Calculated properties

Calculations on AlIn3O6 (aluminum indium oxide) [R3, rhombohedral] (under biaxial strain of +0.8% in the (0001) plane) with HSE03 yield a calculated E_gap of 2.80 eV.
With PBEsol, we obtain for Sr3Fe2O5 (strontium iron oxide) [Immm, orthorhombic] (under biaxial strain of +0.5% in the (001) plane) an a-axis lattice constant of 3.565 Å, a unit cell dimension b of 3.804 Å, a unit-cell parameter c of 19.96 Å, a mass per unit volume of 5.576 g/cc, a ⟨d_NN⟩ of 2.087 Å and a minimum first-shell coordination distance d_min of Fe of 1.885 Å. Experimentally, Sr3Fe2O5 (Immm) has a = 3.517, b = 3.954, c = 20.917 Å (synchrotron powder X-ray diffraction, on the paper's own axes).
Calculations on a 2D sheet of HfTe2I2 with HSE06 yield a calculated minimum direct band gap of 1.877 eV.
Calculations on BaNdV2O5 (barium neodymium vanadium oxide) [P4/mmm, tetragonal] with PET-OMat-S (machine-learned potential) yield an elastic tensor component C44 of 57.74 GPa, a Poisson's ratio (Hill) of 0.291, a polycrystalline P-wave velocity of 5.874 km/s, a speed of sound (shear waves, polycrystal) of 3.191 km/s and a Debye characteristic temperature from elastic data of 441.8 K.
Calculations on simple cubic tin with PBE yield a D(E) averaged from about 0.4 eV below to about 0.4 eV above E_F of 0.588 states/eV per atom and a maximum phonon frequency at Γ (simulation cell) of 109.0 cm⁻¹.
Calculations on NbCrPbSrO6 [F-43m, cubic] (under biaxial strain of -1.5% in the (001) plane) with PBE yield a largest atomic spin magnetic moment of 2.240 μB, a strain energy of 6.242 meV/atom and an avg. in-plane stress (+ = tension) of -5.332 GPa.
With PBE, we obtain for LaScAl2O6 (lanthanum scandium aluminum oxide) [R32, rhombohedral] a mean atomic volume of 10.5 Å^3/atom.
With PBE, we obtain for W3Mo [P-1] a D(E) averaged from about 0.4 eV below to about 0.4 eV above E_F of 0.519 states/eV per atom.
Calculations on Sr2PbZrO6 (strontium lead zirconium oxide) [P4/mmm, tetragonal] (4.5 GPa) with HSE06@PBE yield a calculated minimum direct band gap of 3.112 eV.
Calculations on LaNiGa2 [Cmmm] (+1.2% uniaxial strain along [010]) with PET-OMat-S (machine-learned potential) yield a mean atomic volume of 20.1 Å^3/atom.
Calculations on Si5GeN8 [Pm, monoclinic] with PBE+D3 yield a harmonic mean of the directional hole effective masses of 1.056 mₑ.
With r²SCAN, we obtain for AuAgGa4 intermetallic [Pmn2_1, orthorhombic] (under biaxial strain of +1.6% in the (010) plane) a D(E) averaged from about 0.4 eV below to about 0.4 eV above E_F of 0.312 states/eV per atom.
With PBEsol, we obtain for rock-salt lanthanum antimonide (remark: doubtful) a D(E) averaged from about 0.2 eV below to about 0.2 eV above E_F of 0.151 states/eV per atom.
With AM05, we obtain for a 2D sheet of Ga3Se2S an IP of 5.84 eV.
Calculations on ScCu2InO4 (scandium copper indium oxide) [C2/m, monoclinic] ((010)-plane biaxial strain: +3%, cell clamped out of plane) with PBEsol+U yield a calculated minimum direct band gap of 1.148 eV.
Calculations on GeSiO4 [Cmmm, orthorhombic] with GW (G0W0@PBE) yield a calculated E_gap of 5.54 eV.
With PET-MAD-S 1.6 (machine-learned potential), we obtain for ZnAg3 [Cmmm] (remark: without LO-TO splitting) an ω_max(Γ) of 189 cm⁻¹.
With PBE, we obtain for rock-salt magnesium sulfide a harmonic mean of the directional hole effective masses of 0.519 mₑ.
With r²SCAN, we obtain for wurtzite ZnO [P63mc] (remark: without LO-TO splitting) an ω_max(Γ) of 546 cm⁻¹. Experimentally, it has a highest zone-centre phonon of 552 cm⁻¹ (the silent B1 mode, at 10 K, by inelastic neutron scattering, on a single crystal).
Calculations on Co2RhAl intermetallic [Immm, orthorhombic] with PBEsol yield a D(E) averaged from about 0.2 eV below to about 0.2 eV above E_F of 1.024 states/eV per atom, a ⟨v_F⟩ of 2.396 10⁵ m/s, a spin polarisation near the Fermi level of -64.19 %, a largest atomic spin magnetic moment of 1.582 μB, a Drude plasma energy ħω_p averaged over directions of 4.776 eV and a directionally averaged resistivity–mean free path product of 8.632 10⁻¹⁶ Ω m².
With LDA, we obtain for Y5Pb3 [P63/mcm] (+2% biaxial strain in the (10-10) plane) a D(E) averaged from about 0.4 eV below to about 0.4 eV above E_F of 0.697 states/eV per atom.
With PET-OMAD-S (machine-learned potential), we obtain for AgPd6AuSn4 intermetallic [C2/m, monoclinic] (under biaxial strain of +1% in the (001) plane) a strain energy of 0.768 meV/atom and an avg. in-plane stress (+ = tension) of 0.744 GPa.
With PBE, we obtain for cubic gallium antimonide a mass per unit volume of 5.299 g/cc, a ⟨d_NN⟩ of 2.691 Å, an a-axis lattice constant of 6.214 Å and an average of the 4 shortest interatomic distances from the Ga site of 2.691 Å. In experiments on it, the density is 5.61 g/cm³ (300 K) and a = 6.095 Å (zincblende).
Calculations on TaMo intermetallic [Cmmm, orthorhombic] ((100)-plane biaxial strain: +2.25%, cell clamped out of plane) with PW91 yield a D(E) averaged from about 0.2 eV below to about 0.2 eV above E_F of 0.775 states/eV per atom and a ⟨v_F⟩ of 6.191 10⁵ m/s.
With PBE, we obtain for LiCo3Fe3Ge4 (lithium cobalt iron germanide) [R3m, rhombohedral] ((11-20)-plane biaxial strain: +1%, cell clamped out of plane) a D(E) averaged from about 0.4 eV below to about 0.4 eV above E_F of 0.862 states/eV per atom, a spin polarisation near the Fermi level of -34.76 %, a largest atomic spin magnetic moment of 1.955 μB, a strain energy of 2.692 meV/atom and an avg. in-plane stress (+ = tension) of 3.337 GPa.
With PET-MAD-S 1.6 (machine-learned potential), we obtain for calcium hydride [P4_2/mnm, tetragonal] a mean atomic volume of 15.7 Å^3/atom. In the lab, CaH2 (Pnma) shows a volume of 12.23 Å³/atom (293 K, diffraction).
Calculations on Mg4CdZnO6 (magnesium cadmium zinc oxide) [P2/m, monoclinic] (12 GPa) with PBEsol+D3 yield a calculated minimum direct band gap of 2.919 eV.
Calculations on HfPtSe4 [P2/m] with HSEsol yield a calculated E_gap of 0.65 eV.
With PBEsol, we obtain for a 2D sheet of WSeTe (-0.5% in-plane biaxial strain) (remark: doubtful) an IP of 5.32 eV.
With PBE+D3(BJ), we obtain for GaAlP2 [R3m] a mean atomic volume of 20.3 Å^3/atom.
With WC, we obtain for MoFe2B4 (molybdenum iron boride) [Immm, orthorhombic] a magnetic moment of 0.21 μ_B/atom.
With PBE, we obtain for TaW2 intermetallic [Fmmm, orthorhombic] (under biaxial strain of +1.5% in the (001) plane) (remark: without LO-TO splitting) an ω_max(Γ) of 188 cm⁻¹.